DFT results

GGA-PBEsol run on Ga3AlN4 in P3m1 finished: volume = 11.2 Å³ per atom
GGA-PBEsol run on alpha-PbO2-type germanium oxide in #60 finished: volume = 9.5 Å³ per atom [observed: GeO2 (P42/mnm): volume = 9.22 Å³/atom (diffraction)]
GGA-PBE run on Ruddlesden-Popper Sr₃Fe₂O₆ finished: volume = 13.9 Å³ per atom
GGA-PBEsol run on Fe3Co2O5 in R-3m, -1% uniaxial strain along [0001] finished: volume = 9.4 Å³ per atom
MACE-MPA-0+D3(BJ) (machine-learned potential) run on orthorhombic Si₂CN₄ in #41 finished: volume = 13.4 Å³ per atom
EAM (force field) run on orthorhombic Co₃NiTi₂ in #38 finished: volume = 13.1 Å³ per atom
GGA-PBEsol run on cubic CoGa₂O₄ (cobalt gallate) in #227 finished: volume = 10.3 Å³ per atom
GGA-PBEsol run on tetragonal HfMoO₅ in #107 finished: volume = 19.0 Å³ per atom